Simulation summary

GW (G0W0 from r²SCAN) run on Pb₂ScO₃F (No. 129) finished: calculated lowest direct band-gap energy E_dir = 2.975 eV
GFN1-xTB (tight binding) run on SnSi₄Ge₄C (No. 8), (100) in-plane biaxial strain of +2.25% finished: volume per atom = 21.3 A^3/atom
r2SCAN run on Cd₆MgZnS₆Se₂ (No. 42) finished: calculated lowest direct band-gap energy E_dir = 1.610 eV
rev-vdW-DF2 run on TiTe₂ (No. 12) finished: DOS near E_F (about ±0.4 eV) = 0.538 states/eV per atom
r2SCAN run on Mg₄Sn₃GeAs₈ (No. 1), +2% [001] uniaxial strain finished: reciprocal of the direction-averaged inverse hole effective mass = 0.238 mₑ, total energy per atom referenced to zero strain = 2.112 meV per atom, axial stress under uniaxial loading (tensile positive) = 1.274 GPa
r²SCAN+rVV10 run on MoW₃Te₈ (No. 44), (010) in-plane biaxial strain of +2%, no out-of-plane cell relaxation finished: calculated lowest direct band-gap energy E_dir = 0.863 eV
Stillinger-Weber (force field) run on Cd₃Hg₂Zn₃S₈ (No. 156) (remark: without LO-TO splitting) finished: highest phonon wavenumber at q = 0 (without LO–TO splitting) = 445 cm-1
r2SCAN run on Fe₃Sn (No. 194), (101̄0) in-plane biaxial strain of +0.5% finished: DOS near E_F (about ±0.2 eV) = 0.519 states/eV per atom, spin polarization around the Fermi energy = -32.51 %, largest local spin magnetic moment μ_spin = 2.798 μB [experiment: unstrained Fe3Sn (P63/mmc): ordered moment 2.2 μB (for Fe, saturation magnetisation)]
PBEsol run on Ta₂Mn₃Co (No. 166) finished: formation enthalpy = -0.28 eV per atom
r2SCAN run on α-Bi2O3 (P21/c), +2% uniaxial strain along [100], other dimensions held finished: reciprocal of the direction-averaged inverse hole effective mass = 1.203 mₑ, total energy per atom referenced to zero strain = 1.832 meV per atom, axial stress under uniaxial loading (tensile positive) = 2.122 GPa
vdW-DF-cx run on Ca₂PbCl₆ (No. 162), (0001) in-plane biaxial strain of +0.75% finished: volume per atom = 28.9 A^3/atom
PBEsol run on ScZr2Au3Al3 (Amm2), on the lattice of ScZr2Cu3Al3 finished: DOS near E_F (about ±0.2 eV) = 0.383 states/eV per atom